| Compound | Space group | System | Functional | Remark | Result | experimental value |
|---|---|---|---|---|---|---|
| Y₃C | #71 | - | PET-OMat-S (machine-learned potential) | - | lowest Γ-point phonon frequency excluding acoustic modes (imaginary reported as negative) 121.7 1/cm | - |
| ordered Mo₀.₇₅W₀.₂₅N | #187 | - | DFT-r2SCAN | - | lowest Γ-point phonon frequency excluding acoustic modes (imaginary reported as negative) 117.1 1/cm | - |
| InGa₄Al₂Sb₇ | #160 | - | PET-OMat-S (machine-learned potential) | - | lowest Γ-point phonon frequency excluding acoustic modes (imaginary reported as negative) 24.12 1/cm; average lattice thermal conductivity at 300 K 10.86 W m-1 K-1; lattice thermal conductivity κ_⊥ (normal to c) at 300 K 12.13 W m-1 K-1; κ_L,c(300 K) 8.323 W m-1 K-1; isotopically pure lattice thermal conductivity κ_pure at 300 K, averaged over x, y and z 10.98 W m-1 K-1 | - |
| Li₃YAs₂ | #164 | - | DFT-PBEsol | - | lowest Γ-point phonon frequency excluding acoustic modes (imaginary reported as negative) 129.0 1/cm | - |
| YNiAs | #186 | on the lattice of YPdAs | MACE-MPA-0 (machine-learned potential) | doubtful | lowest Γ-point phonon frequency excluding acoustic modes (imaginary reported as negative) 47.40 1/cm | - |
| ordered Mg₀.₂₅Cd₀.₂₅Zn₀.₅Te | #111 | - | DFT-PBEsol | - | lowest Γ-point phonon frequency excluding acoustic modes (imaginary reported as negative) 41.65 1/cm | - |
| HfOsCoGa | #216 | on the lattice of HfFeCoGa | PET-OMat-S (machine-learned potential) | - | lowest Γ-point phonon frequency excluding acoustic modes (imaginary reported as negative) 203.3 1/cm | - |
| K₂PbTiTe₄ | #10 | - | DFT-r2SCAN | doubtful | lowest Γ-point phonon frequency excluding acoustic modes (imaginary reported as negative) -61.23 1/cm | - |
| Ba₂SnOS₃ | #71 | - | DFT-HSE06 | - | lowest Γ-point phonon frequency excluding acoustic modes (imaginary reported as negative) -48.08 1/cm | - |
| PbCdSe₂ | #160 | on the lattice of PbHgSe2 | r²SCAN+rVV10 | - | lowest Γ-point phonon frequency excluding acoustic modes (imaginary reported as negative) 23.51 1/cm | - |
| LaHfCu₂ | #123 | - | PET-OMat-S (machine-learned potential) | - | lowest Γ-point phonon frequency excluding acoustic modes (imaginary reported as negative) 61.12 1/cm | - |
| MgAgVO₄ | #82 | - | DFT-r2SCAN | - | lowest Γ-point phonon frequency excluding acoustic modes (imaginary reported as negative) 52.11 1/cm; average lattice thermal conductivity at 300 K 1.427 W m-1 K-1; lattice thermal conductivity κ_⊥ (normal to c) at 300 K 1.482 W m-1 K-1; κ_L,c(300 K) 1.315 W m-1 K-1; isotopically pure lattice thermal conductivity κ_pure at 300 K, averaged over x, y and z 1.429 W m-1 K-1 | - |
| LuScSe₂O₆F₂ | #6 | - | DFT-r2SCAN | - | lowest Γ-point phonon frequency excluding acoustic modes (imaginary reported as negative) 54.01 1/cm; direction-averaged optical dielectric constant 3.082; directionally averaged long-wavelength refractive index 1.756 | - |
| Nb₁₀PbSi | #12 | - | DFT-r2SCAN | - | lowest Γ-point phonon frequency excluding acoustic modes (imaginary reported as negative) 56.38 1/cm | - |
| anticotunnite Li₂O | - | - | DFT-PBEsol | - | lowest Γ-point phonon frequency excluding acoustic modes (imaginary reported as negative) 157.5 1/cm; direction-averaged optical dielectric constant 3.095; directionally averaged long-wavelength refractive index 1.759 | Li2O (Fm-3m): electronic permittivity 2.68 (infrared reflectivity), refractive index 1.644 (at 589.3 nm, 293 K) |
| CaMg₂Pd₃ | #123 | - | optPBE-vdW | - | lowest Γ-point phonon frequency excluding acoustic modes (imaginary reported as negative) 74.36 1/cm | - |
| Hf₃Zn₂Ga | #123 | - | PET-OMat-S (machine-learned potential) | - | lowest Γ-point phonon frequency excluding acoustic modes (imaginary reported as negative) 66.10 1/cm | - |
| NiAl | #191 | - | DFT-r2SCAN | - | lowest Γ-point phonon frequency excluding acoustic modes (imaginary reported as negative) 136.1 1/cm | - |
| RbNa₂P | #59 | - | PET-OMAD-S (machine-learned potential) | - | lowest Γ-point phonon frequency excluding acoustic modes (imaginary reported as negative) 46.23 1/cm | - |
| Ta₃MnRh₄ | #139 | - | DFT-PBEsol | - | lowest Γ-point phonon frequency excluding acoustic modes (imaginary reported as negative) 77.47 1/cm | - |
| AgCu₂AsTe₄ | #121 | +1.6% biaxial strain in the (001) plane, other dimensions held | PET-OMAD-S (machine-learned potential) | - | lowest Γ-point phonon frequency excluding acoustic modes (imaginary reported as negative) 36.54 1/cm | - |
| Mg₃Zn₃S₂Te₄ | #156 | on the lattice of Cd3Zn3S2Te4 | MACE-MPA-0 (machine-learned potential) | - | lowest Γ-point phonon frequency excluding acoustic modes (imaginary reported as negative) 27.62 1/cm | - |
| NaAg₄Cl₅ | #139 | +1.5% uniaxial strain along [001] | DFT-PBEsol | - | lowest Γ-point phonon frequency excluding acoustic modes (imaginary reported as negative) 21.44 1/cm | - |
| Sr2Bi2O7 | Imma | -0.8% uniaxial strain along [001] | CHGNet 0.3.0 (machine-learned potential) | - | lowest Γ-point phonon frequency excluding acoustic modes (imaginary reported as negative) -85.30 1/cm | - |
| NaAlSe₂ | #160 | - | DFT-PBEsol | - | lowest Γ-point phonon frequency excluding acoustic modes (imaginary reported as negative) 110.2 1/cm; direction-averaged optical dielectric constant 6.515; average lattice thermal conductivity at 300 K 3.798 W m-1 K-1; lattice thermal conductivity κ_⊥ (normal to c) at 300 K 4.762 W m-1 K-1; κ_L,c(300 K) 1.871 W m-1 K-1; isotopically pure lattice thermal conductivity κ_pure at 300 K, averaged over x, y and z 3.851 W m-1 K-1 | - |
| YSi₂ | #191 | -0.8% uniaxial strain along [0001] | DFT-HSE06 | - | lowest Γ-point phonon frequency excluding acoustic modes (imaginary reported as negative) 129.7 1/cm | - |
| Nb₂V₃Fe | #166 | -3% biaxial strain in the (0001) plane | DFT-r2SCAN | - | lowest Γ-point phonon frequency excluding acoustic modes (imaginary reported as negative) 165.8 1/cm | - |
| ordered BeSnP₀.₅As₁.₅ | #5 | - | DFT-PBEsol | - | lowest Γ-point phonon frequency excluding acoustic modes (imaginary reported as negative) 79.46 1/cm | - |
| MoCl₃ | #167 | - | DFT-HSE06 | not the ground state | lowest Γ-point phonon frequency excluding acoustic modes (imaginary reported as negative) 106.9 1/cm | - |
| Hg4SSe2Te | R3m | - | Stillinger-Weber (force field) | - | lowest Γ-point phonon frequency excluding acoustic modes (imaginary reported as negative) 30.19 1/cm | - |
| CF₅NS₂ | #2 | at 2 GPa | r²SCAN+D3(BJ) | - | lowest Γ-point phonon frequency excluding acoustic modes (imaginary reported as negative) 50.71 1/cm | - |
| ordered Ba₂Si₀.₅Ge₀.₅S₂Se₂ | #6 | +1.5% uniaxial strain along [010] | DFT-PBEsol | - | lowest Γ-point phonon frequency excluding acoustic modes (imaginary reported as negative) 47.68 1/cm; direction-averaged optical dielectric constant 5.603; directionally averaged long-wavelength refractive index 2.367 | - |